Computed values

KO₄Br (001) (I4₁/a, No. 88), 13.0 Å film by HSE06@PBE => calculated smallest direct gap 5.196 eV
Cs₂CuNbSe₄ (100) (Fddd, No. 70), 5.7 Å film by HSE06 => calculated smallest direct gap 1.226 eV
AuAgI₂ (112̄0) (R3m, No. 160), 4.6 Å film by PBEsol => calculated smallest direct gap 1.548 eV
CuPt-ordered Ga₂PAs (112̄0), 6.0 Å film by HSE06@PBE => calculated smallest direct gap 1.257 eV [experiment: GaP0.5As0.5 (alloy, F-43m): smallest direct gap = 2.04 eV (polycrystal, 1e+17 carriers per cm³, 300 K, electroreflectance)]
ScZnInO₄ (112̄0) (R3m, No. 160), 8.5 Å film by r2SCAN => calculated smallest direct gap 2.394 eV
niobium pentoxide (Nb₂O₅) (Pmmn, No. 59), (010) face, 19.3 Å film by PBE0@PBE => calculated smallest direct gap 4.627 eV [experiment: bulk Nb2O5 (orthorhombic, Pbam): band gap = 3.5 eV]
corundum-type gallium oxide (0001), 11.2 Å film by r2SCAN+D3(BJ) => calculated smallest direct gap 3.529 eV [experiment: bulk Ga2O3 (α (corundum), R-3c): smallest direct gap = 5.3 eV]
rock-salt scandium nitride by r2SCAN+D3(BJ)-ATM => calculated smallest direct gap 1.278 eV [experiment: smallest direct gap = 2.1 eV (rock-salt)]
AlBN2 (P3m1), (11-20) surface, 5.7 Å film by HSE06 => calculated smallest direct gap 3.522 eV
InGaP₂ (112̄0) (P3m1, No. 156), 8.1 Å film by GLLB-SC => calculated smallest direct gap 2.915 eV [experiment: bulk Ga0.5In0.5P (alloy, F-43m): band gap = 1.9 eV (298 K, direct, random alloy (disordered Ga/In))]
wurtzite indium phosphide (101̄0) (P6₃mc, No. 186), 7.2 Å film by HSE06 => calculated smallest direct gap 1.920 eV [experiment: InP (P63mc): band gap = 1.42 eV (nanostructure, 300 K, photoluminescence)]
B2 potassium chloride (110), 8.1 Å film by PBE+D4 => calculated smallest direct gap 4.135 eV [experiment: bulk KCl (Fm-3m): band gap = 8.69 eV]
ScAlN₂ (P4/mmm, No. 123) by HSEsol => calculated smallest direct gap 1.780 eV
In₄AlP₄Sb (Cm, No. 8) by PBE (remark: doubtful: the gap is so narrow that the bands may be crossed or inverted) => calculated smallest direct gap 0.032 eV
In₅GaSe₆ (Cm, No. 8), two-dimensional crystal, 2 layers by HSE06@PBE => calculated smallest direct gap 1.767 eV
BN (P-6m2), sheet, 4 layers by HSE06@PBE => calculated smallest direct gap 5.812 eV [experiment: BN (hexagonal (layered), P63/mmc): smallest direct gap = 6.42 eV (film, 300 K, photocurrent excitation spectroscopy)]
PbCdTe₂ (112̄0) (R3̄m, No. 166), 4.4 Å film by LDA => calculated smallest direct gap 1.351 eV
chalcopyrite copper indium sulfide (110), 7.8 Å film by HSE06 => calculated smallest direct gap 1.763 eV [experiment: bulk CuInS2 (chalcopyrite, I-42d): band gap = 1.53 eV (single crystal, 300 K, spectroscopic ellipsometry)]
LaSO (Cmce, No. 64) by rSCAN => calculated smallest direct gap 2.372 eV
PtSeTe (112̄0) (P3m1, No. 156), 3.9 Å film by PBEsol (remark: doubtful: the gap is so narrow that the bands may be crossed or inverted) => calculated smallest direct gap 0.694 eV
Au₂WS₄ (P4̄2m, No. 111), two-dimensional crystal, 1 layer by PBE+D3(BJ) => calculated smallest direct gap 1.206 eV
Cd₂ZnSTe₂ (112̄0) (P3m1, No. 156), 8.6 Å film by HSE06@PBE => calculated smallest direct gap 2.261 eV
silica (SiO₂), (001) surface slab, about 7 Å thick by HSE06@PBE => calculated smallest direct gap 5.469 eV
WMoS2Se2 (Cm), sheet, 1 layer by PBE+D3(BJ) => calculated smallest direct gap 1.545 eV [experiment: WMoS2Se2 (alloy, P63/mmc): optical gap = 1.74 eV (nanostructure, UV-Vis absorbance)]